Calculated properties

NiAuSn2 (space group P-3m1) by DFT (PBE) => average volume per atom 20 Å³/atom
rock-salt titanium(IV) carbide (space group Fm-3m) by r2SCAN meta-GGA => average volume per atom 10 Å³/atom [lab value: volume = 10.13 Å³/atom (diffraction)]
FePtNi (space group P3m1), -1% biaxial strain in the (0001) plane by EAM (force field) => average volume per atom 12 Å³/atom
IrCo2NiSi8 (space group C2/m) by GFN1-xTB (tight binding) => average volume per atom 15 Å³/atom
Sn2CGe (space group P3m1) by LAK => average volume per atom 23 Å³/atom
PtNiSi2 (space group Pmn21), 9 GPa by DFT (PBEsol) => average volume per atom 13 Å³/atom
ordered Ga0.5Al0.5N (space group P3m1), uniaxially strained by +0.75% along [0001] by PET-OMat-S (machine-learned potential) => average volume per atom 11 Å³/atom
Li2TaNbO6 (space group R-3), +2.4% biaxial strain parallel to (0001) by DFT (PBE) => average volume per atom 11 Å³/atom
rutile germanium(IV) oxide (space group P42/mnm), 9 GPa by DFT (PBEsol) => average volume per atom 9 Å³/atom [lab value: GeO2 (P42/mnm) at ambient pressure: volume = 9.26 Å³/atom (diffraction)]
KGaSe2 (space group I-42d), +0.8% biaxial strain in the (001) plane by r2SCAN meta-GGA => average volume per atom 29 Å³/atom
LiReSbBi (space group I4/mmm) by DFT (PBEsol) => average volume per atom 21 Å³/atom
Y2InN3 (space group P-3m1), 10 GPa by r2SCAN meta-GGA => average volume per atom 13 Å³/atom
In4PAs3 (space group I-42m) by r2SCAN meta-GGA => average volume per atom 28 Å³/atom
B1 indium mononitride by DFT (PBE) => average volume per atom 13 Å³/atom [lab value: InN (P63mc): volume = 15.39 Å³/atom (diffraction)]
cubic lanthanum titanium trioxide (space group Pm-3m) by r2SCAN meta-GGA => average volume per atom 12 Å³/atom [lab value: volume = 12.05 Å³/atom (diffraction)]
Pb2TiSnO6 (space group P4mm), uniaxially strained by +0.5% along [001] by DFT (PBEsol) => average volume per atom 13 Å³/atom
HfZr2Nb2N5 (space group Cm), uniaxially strained by +3% along [010] by DFT (PBEsol) => average volume per atom 11 Å³/atom
titanium monosilicide (TiSi) (space group Cmmm) by PET-OMat-S (machine-learned potential) => average volume per atom 15 Å³/atom
indium monophosphide (InP) by GFN1-xTB (tight binding) => average volume per atom 27 Å³/atom [lab value: volume = 25.03 Å³/atom (diffraction)]
platinum digermanide (PtGe2) (space group P6/mmm) by DFT (PBEsol) => average volume per atom 17 Å³/atom [lab value: PtGe2 (Pnnm): volume = 17.39 Å³/atom (diffraction)]
PtTeSe (space group P3m1) by DFT-LDA => average volume per atom 21 Å³/atom
InBP2 (space group P-4m2), +3% biaxial strain in the (001) plane by r2SCAN meta-GGA => average volume per atom 19 Å³/atom
FePtPdNi (space group Pmmm), -2.4% biaxial strain parallel to (100) by EAM (force field) => average volume per atom 13 Å³/atom
Al3Ga3WO12 (space group R3) by DFT-LDA => average volume per atom 9 Å³/atom